GW (G₀W₀@r2SCAN) predicts that N substituting for O (next to 1 Ge and 2 Ti) in TiGeO4 in Pmmm (1 in 24) has a calculated largest gap near EF of 2.325 eV and a calculated E_LUMO − E_HOMO of 2.325 eV.
HSE gives a tellurium dopant on a selenium site (site 2 of 5) in Hg8Cd2S5Se5 in P1 (1 of 10 replaced) a calculated largest gap near EF of 0.328 eV and a calculated E_LUMO − E_HOMO of 0.328 eV.
HSE gives a gallium dopant on an aluminum site (site 2 of 4) in Al6N5As in R3 (1 of 12 replaced) a calculated largest gap near EF of 3.090 eV and a calculated E_LUMO − E_HOMO of 3.090 eV.
HSE predicts that Ruddlesden-Popper Ni2K3F7 (remark: not the ground state) has a calculated largest gap near EF of 5.300 eV, a calculated E_LUMO − E_HOMO of 5.300 eV and a largest single-site spin moment (m_max) of 1.807 μB.
HSEsol gives AlGaPSb in P-4m2 a calculated largest gap near EF of 0.984 eV and a calculated E_LUMO − E_HOMO of 0.984 eV.
optB86b-vdW gives Al3GaIn4P8 in Pm a calculated largest gap near EF of 1.020 eV and a calculated E_LUMO − E_HOMO of 1.020 eV.
HSE predicts that Al substituting for Zn (site 2 of 2) in CdHg2Zn2Te5 in P1 (1 in 6) has a calculated largest gap near EF of 0.655 eV and a calculated E_LUMO − E_HOMO of 0.000 eV.
HSE gives a vanadium dopant on a chromium site (site 1 of 2) in Cr2BiAgO8 in I-4 (1 of 8 replaced) (remark: doubtful: the run may have ended in a false, metastable or unconverged electronic or spin state) a calculated largest gap near EF of 2.232 eV, a calculated E_LUMO − E_HOMO of 0.000 eV and a largest single-site spin moment (m_max) of 0.226 μB.
HSE gives a tin dopant on a bismuth site (3-fold site) in Bi2Te2S in P-1 (1 of 12 replaced) (remark: doubtful: this method may have relaxed the cell to another structure than the given one) a calculated largest gap near EF of 0.563 eV. In the lab, undoped Bi2Te2S (R-3m) shows a band gap of 0.22 eV (polycrystal, from the Seebeck coefficient against temperature).
HSE predicts that As substituting for O in rhombohedral LaAlO3 in R-3c (1 in 24) has a calculated largest gap near EF of 1.928 eV, a calculated E_LUMO − E_HOMO of 1.027 eV, a net spin magnetisation per cell of 1 μB and a largest single-site spin moment (m_max) of 0.345 μB. As measured, undoped LaAlO3 (R-3c) has a band gap of 5.6 eV (single crystal, optical measurement).
DD-r2SCANH predicts that a sulfur dopant on a bromine site (next to 2 Tl) in Tl3Cs2Br5 in C2/m (1 of 15 replaced) (remark: doubtful) has a calculated largest gap near EF of 2.669 eV.
HSE06+D3(BJ) gives a neutral native zinc interstitial in ZnSn3Cd2O6 in Cm (24-atom supercell) a calculated largest gap near EF of 1.578 eV and a calculated E_LUMO − E_HOMO of 1.578 eV.
HSE gives a neutral cadmium monovacancy (site 4 of 4) in ZnHgCd4Te6 in Cm (36-atom supercell) a calculated largest gap near EF of 1.212 eV and a calculated E_LUMO − E_HOMO of 0.000 eV.
HSE gives Ca4O3F2 in C2/m a calculated largest gap near EF of 5.646 eV and a calculated E_LUMO − E_HOMO of 5.646 eV.
HSE predicts that a neutral calcium monovacancy in pyrochlore Ca2Sb2O7 (44-atom supercell) has a calculated largest gap near EF of 2.129 eV, a calculated E_LUMO − E_HOMO of 2.129 eV, a net spin magnetisation per cell of 2 μB and a largest single-site spin moment (m_max) of 0.888 μB. As measured, undoped Ca2Sb2O7 (weberite, Imma) has a band gap of 3.9 eV.
HSE gives Cs2SiH6 in Fm-3m a calculated largest gap near EF of 3.417 eV and a calculated E_LUMO − E_HOMO of 3.417 eV.
r2SCAN+D3(BJ)-ATM+SOC predicts that a neutral platinum monovacancy (next to 5 S and 1 Te) in a sheet of Pt3TeS5 (27-atom supercell) has a calculated largest gap near EF of 0.657 eV and a calculated E_LUMO − E_HOMO of 0.657 eV.
PBE0 predicts that neutral cadmium on the magnesium site (site 4 of 4) in Cd3Mg5S8 in P-4 (32-atom supercell) has a calculated largest gap near EF of 4.022 eV and a calculated E_LUMO − E_HOMO of 4.022 eV.
r2SCAN+rVV10 gives a hydrogen dopant on an oxygen site (6-fold site) in hexagonal Y2O3 in P-3m1 (3.7% H doping) a calculated largest gap near EF of 4.497 eV and a calculated E_LUMO − E_HOMO of 0.000 eV. Experiment gives undoped Y2O3 (cubic, Ia-3) a band gap of 5.6 eV.
HSE predicts that Zn4Cd4SeO7 in Cm (pair arrangement: intermediate) has a calculated largest gap near EF of 0.221 eV and a calculated E_LUMO − E_HOMO of 0.221 eV.
HSE predicts that S substituting for O (site 6 of 6) in Pb3Ti2SnO9 in Pmm2 (1 in 18) has a calculated largest gap near EF of 2.392 eV and a calculated E_LUMO − E_HOMO of 2.392 eV.
HSE gives HgZn5Te6 in P-4m2 a calculated largest gap near EF of 1.653 eV and a calculated E_LUMO − E_HOMO of 1.653 eV.
r²SCAN predicts that neutral arsenic on the aluminum site (site 3 of 6) in Al6GaPAs6 in R3m (42-atom supercell) has a calculated largest gap near EF of 0.535 eV and a calculated E_LUMO − E_HOMO of 0.534 eV.
HSE gives P substituting for N (site 1 of 8) in InGa5Al2N8 in Cm (1 in 16) a calculated largest gap near EF of 2.261 eV and a calculated E_LUMO − E_HOMO of 2.261 eV.
DD-r2SCANH predicts that a niobium dopant on a silicon site in cubic perovskite SrSiO3 (1 of 8 replaced) has a calculated largest gap near EF of 2.769 eV, a net spin magnetisation per cell of 1 μB and a largest single-site spin moment (m_max) of 0.773 μB.
DD-RSH-CAM gives an antimony dopant on a beryllium site in β-BeO (1 of 32 replaced) (remark: doubtful) a calculated largest gap near EF of 3.753 eV. In experiments on undoped BeO (P63mc), the band gap is 10.5 eV (300 K, average over anisotropy).
HSE predicts that a neutral Ag-on-I antisite (site 2 of 2) in AgGaBr2I2 in P1 (30-atom cell) has a calculated largest gap near EF of 3.175 eV and a calculated E_LUMO − E_HOMO of 3.175 eV.
r²SCAN predicts that AlGa5NP5 in Pm has a calculated largest gap near EF of 0.608 eV and a calculated E_LUMO − E_HOMO of 0.608 eV.
PBE0-1/3 predicts that In2FeS4 in I-42m (remark: doubtful) has a calculated largest gap near EF of 3.402 eV and a calculated E_LUMO − E_HOMO of 3.402 eV. In the lab, In2FeS4 (alloy, Fd-3m) shows a band gap of 1.38 eV (300 K, optical transmission).
mBJ gives Na2GaI3 in C2/m a calculated largest gap near EF of 3.054 eV and a calculated E_LUMO − E_HOMO of 3.054 eV.
HSE gives Cd3SSe2 in P3m1 a calculated largest gap near EF of 1.560 eV and a calculated E_LUMO − E_HOMO of 1.560 eV.
r2SCAN+D4 gives an antimony dopant on a sulfur site (site 1 of 6) in Zn7CdS6Se2 in Cm (1 of 12 replaced) (remark: doubtful: the moment doesn't fit the electron count, so bands are partly filled on this k-mesh) a calculated largest gap near EF of 0.903 eV and a calculated E_LUMO − E_HOMO of 0.000 eV.